{"compound": "In3GaAl2As6", "space_group": "Cm", "system": "(001) plane strained biaxially by -1.2%", "method": "r2SCAN", "onset of the high-absorption region (α ≥ 10/μm) [eV]": 2.173, "reflectance at 589 nm [%]": 35.24, "real part of the complex refractive index at 589 nm": 3.882, "imaginary part of the refractive index at 589 nm": 0.376, "real part of the complex refractive index at 193 nm": 1.331, "imaginary part of the refractive index at 193 nm": 2.675}
{"compound": "CsK5P2", "space_group": "P3m1", "method": "PET-OMat-S (machine-learned potential)", "V/N [A^3/atom]": 38}
{"compound": "Co2PtNiSi2", "space_group": "P-4m2", "method": "r2SCAN", "lattice parameter along the a axis [Å]": 3.790, "lattice constant c [Å]": 5.354, "density [g/cm³]": 9.236, "mean nearest-neighbour (NN) spacing [Å]": 2.307}
{"compound": "Ti2FeN", "space_group": "R-3m", "method": "PBEsol+SOC", "average DOS within approximately ±0.2 eV of the Fermi level [states/eV per atom]": 0.695, "maximum local spin moment [μ_B]": 1.578, "maximum absolute local orbital moment [μ_B]": 0.068}
{"compound": "Ba2AuCuP2", "space_group": "P-6m2", "system": "pressure: 6 GPa", "method": "r2SCAN", "lattice parameter along the a axis [Å]": 4.211, "lattice constant c [Å]": 8.897, "density [g/cm³]": 7.256, "mean nearest-neighbour (NN) spacing [Å]": 2.708, "mean P-site bond distance (CN = 3) [Å]": 2.431}
{"compound": "CoNi7Si2Ge2", "space_group": "Pm", "system": "biaxially strained by +2% in the (010) plane, cell otherwise fixed", "method": "r2SCAN", "computed VBM–CBM gap [eV]": 0.0}
{"compound": "NbW2CrN2", "space_group": "P4mm", "method": "OFR2", "E_form [eV atom⁻¹]": -0.6}
{"compound": "Ta4RhSi", "space_group": "I422", "method": "HSE06", "wavenumber of the lowest-lying optical phonon at the Brillouin zone centre (negative if imaginary) [1/cm]": 83.72}
{"compound": "Zn4O3S", "space_group": "I-42m", "system": "+0.8% uniaxial deformation along [110]", "method": "HSE06", "lattice parameter along the a axis [Å]": 4.838, "lattice constant c [Å]": 9.388, "density [g/cm³]": 5.162, "mean nearest-neighbour (NN) spacing [Å]": 2.038, "d_min(O–first shell) [Å]": 1.996, "distance from oxygen to the furthest atom in its first coordination sphere [Å]": 2.025}
{"compound": "Bi2Si2O7", "space_group": "Fd-3m", "method": "PBEsol", "V/N [A^3/atom]": 11}
{"compound": "Bi2InS4I", "space_group": "C2/m", "system": "(001) plane strained biaxially by +3%", "method": "r²SCAN50", "computed minimum direct energy gap [eV]": 4.238}
{"compound": "BiAuF6", "space_group": "Fm-3m", "method": "MACE-MPA-0 (machine-learned potential)", "V/N [A^3/atom]": 21}
{"compound": "Ti5Co6Ni", "space_group": "Immm", "method": "EAM (force field)", "remark": "doubtful: it relaxed to a cell whose proportions differ from the given one's by over 8%", "V/N [A^3/atom]": 14}
{"compound": "Mo2S2SeTe", "space_group": "P3m1", "system": "biaxially strained by -3% in the (0001) plane, cell otherwise fixed", "method": "r²SCAN+D3(BJ)", "remark": "without LO-TO splitting", "ω_max(Γ) [1/cm]": 449}
{"compound": "In5AlGa2PAs7", "space_group": "Pm", "system": "-4.5% biaxial strain in the (100) plane, other dimensions held", "method": "evGW@r²SCAN", "computed minimum direct energy gap [eV]": 1.220}
{"compound": "As2TeSeBr2", "space_group": "Pm", "system": "Pm order with 46% unlike pairs", "method": "HSE06+D3(BJ)", "computed VBM–CBM gap [eV]": 1.4}
{"compound": "TaW2Ga", "space_group": "Ama2", "method": "SevenNet-0 (machine-learned potential)", "V/N [A^3/atom]": 16}
{"compound": "KNaTl2Cl8", "space_group": "I-4", "system": "-2% uniaxial strain along [100]", "method": "PBEsol", "elastic strain energy [meV per atom]": 0.633, "uniaxial stress σ (positive in tension) [GPa]": -0.326}
{"compound": "Pt3ZrTeSe7", "space_group": "P3m1", "method": "GFN1-xTB (tight binding)", "average DOS within approximately ±0.4 eV of the Fermi level [states/eV per atom]": 0.545}
{"compound": "Zr4VC4", "space_group": "I4/m", "method": "r2SCAN", "V/N [A^3/atom]": 14}
{"compound": "La4VP2Se", "space_group": "P2/m", "method": "r2SCAN", "remark": "not the ground state", "average DOS within approximately ±0.2 eV of the Fermi level [states/eV per atom]": 0.532, "spin polarisation near the Fermi level [%]": 8.63, "maximum local spin moment [μ_B]": 3.401}
{"compound": "Hf2Ir3CuSi4", "space_group": "P-4m2", "method": "PET-OMat-S (machine-learned potential)", "incompressibility [GPa]": 188}
{"compound": "GdInS2", "space_group": "R-3m", "method": "MACE-MPA-0 (machine-learned potential)", "elastic tensor component C44 [GPa]": 13.98, "Poisson's ratio from the Hill-averaged bulk and shear moduli": 0.254, "polycrystalline longitudinal elastic wave velocity v_l [km s⁻¹]": 3.373, "speed of sound (shear waves, polycrystal) [km s⁻¹]": 1.936, "Debye temperature derived from elastic moduli [K]": 213.7}
{"compound": "C30H18", "space_group": "C2/c", "system": "pressure: 8 GPa", "method": "rVV10", "computed minimum direct energy gap [eV]": 0.757}
{"compound": "La2V2C3", "space_group": "C2/m", "method": "r2SCAN", "average DOS within approximately ±0.2 eV of the Fermi level [states/eV per atom]": 0.594}
{"compound": "monoclinic Ba2BiTaO6", "system": "(010) plane strained biaxially by +3%", "method": "HSE06", "remark": "doubtful: two programs disagree under PBEsol", "elastic strain energy [meV per atom]": 19.59}
{"compound": "In7NAs3P3", "space_group": "R3m", "method": "r2SCAN", "V/N [A^3/atom]": 25}
{"compound": "Ca4Ni4Pb", "space_group": "C2/m", "method": "r²SCAN+rVV10", "V/N [A^3/atom]": 21}
{"compound": "Sr2CrNbO6", "space_group": "C2/m", "system": "spins alternating (110) planes", "method": "r2SCAN", "remark": "doubtful: it includes the strain energy of another functional's geometry", "E − E(FM start) [meV per Cr atom]": -17.28}
{"compound": "CS2", "space_group": "P42/mnm", "system": "+0.75% biaxial strain in the (001) plane", "method": "vdW-DF", "elastic strain energy [meV per atom]": 0.095, "⟨σ_∥⟩ (tension positive) [GPa]": 0.069}
{"compound": "Sc4ZrLi5", "space_group": "P4/mmm", "method": "PBEsol", "elastic tensor component C33 [GPa]": 54.00, "elastic tensor component C44 [GPa]": 33.25, "Poisson's ratio from the Hill-averaged bulk and shear moduli": 0.275, "polycrystalline longitudinal elastic wave velocity v_l [km s⁻¹]": 5.258, "speed of sound (shear waves, polycrystal) [km s⁻¹]": 2.927, "Debye temperature derived from elastic moduli [K]": 357.3}
{"compound": "HfS3", "space_group": "P2_1/m", "system": "+1% uniaxial deformation along [010]", "measured": "unstrained HfS3 (P21/m): band gap = 1.95 eV", "method": "SCAN0", "computed VBM–CBM gap [eV]": 2.9}